formula	symmetry	case	experimental value	theory	remark	result
A15 Cr$_{3}$Rh	-	-	-	DFT (PBEsol)	-	near-Fermi-level density of states (DOS, window half-width ≈ 0.4 eV) 1.432 states/eV per atom
SrNiPdGaSi	Pma2	2 + 2 superlattice	-	AM05	doubtful: it includes the strain energy of another functional's geometry	E$_{form}$ -0.64 eV/atom
CoIrNiPtCu$_{6}$	Pm	superlattice with 1/1 periodicity	-	hybrid DFT (HSE06)	doubtful: it includes the strain energy of another functional's geometry	E$_{form}$ -0.03 eV/atom
WIr$_{4}$	I4/m	-	-	PET-OMat-S (machine-learned potential)	-	atomic volume 14.8 Å³ per atom
LuOBr	-	two-dimensional crystal, bilayer, 180° twist, Br on top of O	-	r2SCAN+D3(BJ)	-	bilayer binding energy 0.251 J m⁻²
HfSSe	-	sheet, two layers, turned 180°, Se over S	-	rev-vdW-DF2	-	theoretical band-gap energy 0.67 eV
Rb$_{2}$ZrI$_{3}$Br$_{3}$	R$\bar{3}$m	superlattice with 2/2 periodicity	-	hybrid DFT (HSE06)	doubtful	electron effective mass 1.44 mₑ
BaSrFeRuO6	F-43m	1 + 1 superlattice	-	hybrid DFT (HSE06)	not the ground state; doubtful: two programs disagree under PBEsol	largest local spin magnetic moment μ$_{spin}$ 4.150 μB
Mg$_{4}$Ta$_{2}$Pd$_{3}$Pt$_{3}$	P4/mmm	superlattice with 1/1 periodicity	-	TM	doubtful: it includes the strain energy of another functional's geometry	E$_{form}$ -0.61 eV/atom
CoSiGe	P4/mbm	1 + 1 superlattice	-	mBEEF	doubtful: it includes the strain energy of another functional's geometry	E$_{form}$ -0.15 eV/atom
Mg$_{2}$LaSmCu$_{4}$	P$\bar{6}$m2	superlattice with 1/1 periodicity	-	PBEsol+SOC	-	magnetic moment 0.75 μ_B/atom
Mo$_{3}$Rh	Pm$\bar{3}$n	-	-	PBEsol+DMFT	-	long-time d-shell moment in the paramagnet (maximum over sites) 0.151 μB; largest instantaneous d-shell moment m$_{inst}$ 1.780 μB; quasiparticle mass enhancement factor m*/m$_{b}$ 1.171
ordered BaMg$_{2}$Zn$_{0.5}$Cd$_{0.5}$Au	P4mm	superlattice with 2/2 periodicity	-	DFT (PBEsol)	-	E$_{form}$ -0.39 eV/atom
Ru$_{3}$AsP	P$\bar{3}$m1	superlattice with 2/2 periodicity	-	DFT-LDA	-	atomic volume 14.0 Å³ per atom
InBi	P4/nmm	-	volume 29.88 Å³/atom (diffraction)	DFT (PBEsol)	-	atomic volume 29.2 Å³ per atom
ordered Mo$_{0.5}$W$_{0.5}$Si$_{0.5}$Ge$_{1.5}$	Amm2	superlattice with 1/1 periodicity	-	DFT (r2SCAN)	-	average bond length from Mo to its 10 closest atoms 2.683 angstrom
NiCu3	I4/mmm	-	-	PET-OMat-S (machine-learned potential)	-	E$_{form}$ 0.01 eV/atom
ordered Ba$_{0.5}$Sr$_{0.5}$CaAg	C2/m	superlattice with 2/2 periodicity	-	MACE-MPA-0 (machine-learned potential)	-	B$_{0}$ 20 GPa
IrGe	P6$_{3}$/mmc	-	IrGe (orthorhombic MnP-type, Pnma): Debye temperature 158 K (ceramic, calorimetric, low-temperature specific heat fit below 6 K)	PET-OMat-S (machine-learned potential)	-	elastic constant C$_{44}$ 107.5 GPa; maximum phonon frequency at Γ (simulation cell) 208.4 cm-1; VRH Poisson's ratio 0.345; longitudinal wave speed c$_{L}$ in a polycrystal 4.500 km/s; aggregate shear-wave velocity V$_{S}$ 2.189 km/s; elastic-constant Debye temperature T$_{D}$ 286.8 K
Sr3CaCuAgSb2	Pmm2	1 + 1 superlattice	-	hybrid DFT (HSE06)	-	theoretical band-gap energy 0.17 eV
BaGaSnH	P3m1	-	-	hybrid DFT (HSE06)	-	atomic volume 24.2 Å³ per atom
Ta$_{2}$NiRh	Pmm2	superlattice with 1/1 periodicity	-	AM05	-	E$_{form}$ -0.29 eV/atom
La$_{4}$MgAgPb$_{2}$	P4/mmm	superlattice with 3/3 periodicity	-	DFT (r2SCAN)	-	E$_{form}$ -0.50 eV/atom
Ba$_{2}$Sr$_{2}$Hg$_{3}$Ga	Pm	superlattice with 2/2 periodicity	-	DFT (PBEsol)	-	near-Fermi-level density of states (DOS, window half-width ≈ 0.4 eV) 0.811 states/eV per atom
Cr3Mo3Si2	R32	1 + 1 superlattice	-	PET-OMat-S (machine-learned potential)	-	atomic volume 13.2 Å³ per atom
NbMoB$_{4}$	P6/mmm	superlattice with 1/1 periodicity	-	DFT (r2SCAN)	-	mass per unit volume 7.157 g/cm³; average nearest-neighbor distance ⟨d$_{NN}$⟩ 1.993 angstrom; lattice parameter along the a axis 3.085 angstrom; unit-cell parameter c 6.535 angstrom; average bond length from Mo to its 12 closest atoms 2.407 angstrom; average bond length from Nb to its 12 closest atoms 2.427 angstrom
ordered TiPdSi$_{0.5}$Ge$_{0.5}$	Pmc2$_{1}$	superlattice with 4/4 periodicity	-	DFT (r2SCAN)	-	theoretical band-gap energy 0.00 eV
CsAgCdSe$_{2}$	I$\bar{4}$m2	-	-	DFT (r2SCAN)	-	atomic volume 29.3 Å³ per atom
LaAlSe$_{2}$	Pm	-	-	TPSSh	-	theoretical band-gap energy 0.68 eV
Y$_{4}$CdPdAg$_{2}$	P4/nmm	superlattice with 2/2 periodicity	-	DFT (r2SCAN)	-	mass per unit volume 6.914 g/cm³; average nearest-neighbor distance ⟨d$_{NN}$⟩ 3.111 angstrom; lattice parameter along the a axis 5.126 angstrom; unit-cell parameter c 14.45 angstrom; average bond length from Pd to its 8 closest atoms 3.096 angstrom; average bond length from Cd to its 8 closest atoms 3.176 angstrom
Ti$_{4}$SnSb	P$\bar{3}$m1	superlattice with 2/2 periodicity	-	DFT (r2SCAN)	-	mass per unit volume 6.584 g/cm³; average nearest-neighbor distance ⟨d$_{NN}$⟩ 2.757 angstrom; lattice parameter along the a axis 4.743 angstrom; unit-cell parameter c 11.18 angstrom; average bond length from Sn to its 11 closest atoms 2.938 angstrom; average bond length from Sb to its 11 closest atoms 2.927 angstrom
K$_{2}$ScInO$_{4}$	P$\bar{3}$m1	superlattice with 1/1 periodicity	-	hybrid DFT (HSE06)	-	theoretical band-gap energy 4.24 eV